Crystal  Symmetry  System  measured  Method  Remark  Result
thiospinel iron chromium sulfide  -  -  a = 9.998 Å (spinel), density 3.81 g/cm³ (daubréelite, measured density, natural mineral)  DFT (PBE)  -  lattice parameter a 9.896 Å; ρ_calc 3.949 g/cm^3; mean nearest-neighbor separation 2.313 Å; shortest S–neighbor distance in the first coordination shell 2.279 Å; distance from sulfur to the furthest atom in its first coordination sphere 2.398 Å
SSeW  R3m  -  SSeW (alloy, P63/mmc): optical gap 1.77 eV (1 layer, micro-photoluminescence peak)  PBE0@PBE  -  theoretical Eg^dir 3.009 eV
Mo3N4W  Imm2  -1.2% uniaxial strain parallel to [001]  -  DFT-LDA  -  distance from molybdenum to the furthest atom in its first coordination sphere 2.184 Å; mean transverse normal strain 0.286 %
Mn2OS  P2_1/m  -  -  DFT (PBEsol)  -  volume per atom 13.2 Å³/atom
Co2F6Tl  P1  -  -  PBE+U  -  volume per atom 14.5 Å³/atom
CdMgSTe  P3m1  ε_biax = +3% in the (0001) plane, all other strains zero  -  HSE06 hybrid DFT  -  theoretical Eg^dir 1.482 eV
SrZrO3 (SZO)  P4mm  -  -  PW91  doubtful: it includes the strain energy of another functional's geometry  E − E(Pm-3m) -5.77 meV per atom
Zr2TaNbSi4  P2/m  +2% biaxial strain in the (100) plane  -  rSCAN  -  DOS within ~0.2 eV of EF 0.549 states/eV per atom